Calculated properties

Formula, Symmetry, Functional, Bulk elastic modulus [GPa], experiment
ZrIrGe, No. 62, r2SCAN meta-GGA, 200, -
filled skutterudite LaFe4Sb12, -, r2SCAN meta-GGA, 73, "bulk modulus = 88.9 GPa (polycrystal, experimental value quoted from Recknagel et al.)"